DFT results

tetragonal copper cadmium tin telluride (Cu$_2$CdSnTe$_4$) in I$\bar{4}$2m, No. 121, uniaxial strain ε = +0.75% along [100] by DFT (PBEsol) (remark: without LO-TO splitting) -> highest zone-center phonon frequency 184 cm-1; vs experiment: unstrained Cu2CdSnTe4 (I-42m): highest zone-centre phonon = 196 cm⁻¹ (powder, Raman)
ScGeIO6 in P312 by WC (remark: doubtful: it relaxed to a cell whose proportions differ from the given one's by over 8%; without LO-TO splitting) -> highest zone-center phonon frequency 630 cm-1
rhombohedral erbium thallium selenide (ErTlSe$_2$) in R$\bar{3}$m, No. 166 by DFT (PBEsol) (remark: without LO-TO splitting) -> highest zone-center phonon frequency 150 cm-1
ScInAlN3 in P3m1 by DFT (PBEsol) (remark: without LO-TO splitting) -> highest zone-center phonon frequency 662 cm-1
NiAs-type TiS, shear strain of +4.5% between the [11$\bar{2}$0] and [1$\bar{1}$00] directions by r2SCAN meta-GGA (remark: without LO-TO splitting) -> highest zone-center phonon frequency 346 cm-1
cubic tungsten aluminum silicide (W$_6$AlSi) in Pm$\bar{3}$, No. 200 by DFT (PBEsol) (remark: without LO-TO splitting) -> highest zone-center phonon frequency 357 cm-1
tetragonal NbTi$_3$ intermetallic in I4/mmm, No. 139 by r2SCAN meta-GGA (remark: without LO-TO splitting) -> highest zone-center phonon frequency 241 cm-1
RbAgBr2 in R-3m, on the lattice of RbKBr2 by DFT (PBEsol) (remark: without LO-TO splitting) -> highest zone-center phonon frequency 84 cm-1